AlB2-type CrB2, +2% isotropic strain within the (0001) plane / HSEsol (remark: doubtful) / volume: 8 Å³ per atom [experiment: unstrained CrB2 (P6/mmm): volume = 7.82 Å³/atom (diffraction)]
N in P42/mnm / rev-vdW-DF2 (remark: doubtful: two programs disagree under rev-vdW-DF2) / volume: 21 Å³ per atom
Ge3Hg3Se5Te in C2/m / DFT (PBEsol) / volume: 23 Å³ per atom
monoclinic Ba2BiPO2Te3 in Cm / DFT (PBEsol) / volume: 27 Å³ per atom
rhombohedral CuNi2IO6 in R3 / DFT (PBEsol) (remark: doubtful: the cells may be in different spin or electronic states, so their differences needn't come from the stated change) / volume: 10 Å³ per atom
trigonal Zr3S2Se2Te2 in P-3m1, -2% isotropic strain within the (0001) plane / r²SCAN+D3(BJ) / volume: 26 Å³ per atom
trigonal Ta2Sn3Te10 in P-3m1 / BEEF-vdW / volume: 32 Å³ per atom
rhombohedral BaRa2Al3Si3H3 in R3 / PET-MAD-S 1.6 (machine-learned potential) / volume: 23 Å³ per atom
trigonal Cd3BeSSe3 in P3m1 / r2SCAN meta-GGA / volume: 25 Å³ per atom
monoclinic C2H6Zn in P21/c, under an applied pressure of 2 GPa / r²SCAN+D3(BJ) / volume: 8 Å³ per atom [experiment: C2H6Zn (P21/c) at ambient pressure: volume = 10.61 Å³/atom (150 K, diffraction)]
hexagonal C40 TiSi2, +0.5% uniaxial strain parallel to [1-100] / PET-OMat-S (machine-learned potential) / volume: 14 Å³ per atom [experiment: unstrained TiSi2 (Fddd): volume = 14.14 Å³/atom (diffraction)]
triclinic C6H12Te2 in P-1 / r²SCAN+D3(BJ) / volume: 11 Å³ per atom
c-Hf3N4, +2.4% uniaxial strain parallel to [111] / HSE06 hybrid DFT / volume: 11 Å³ per atom [experiment: unstrained Hf3N4 (I-43d): volume = 10.75 Å³/atom (diffraction)]
A15 Nb3Ge, -1% isotropic strain within the (111) plane / DFT (PBEsol) / volume: 16 Å³ per atom [experiment: unstrained Nb3Ge (Pm-3n): volume = 17.25 Å³/atom (diffraction)]
monoclinic ScBr2I in C2/m, -1.2% isotropic strain within the (001) plane / HSE06+D3 / volume: 34 Å³ per atom
CsCl-type MgLa / TPSS / volume: 31 Å³ per atom [experiment: volume = 31.05 Å³/atom (diffraction)]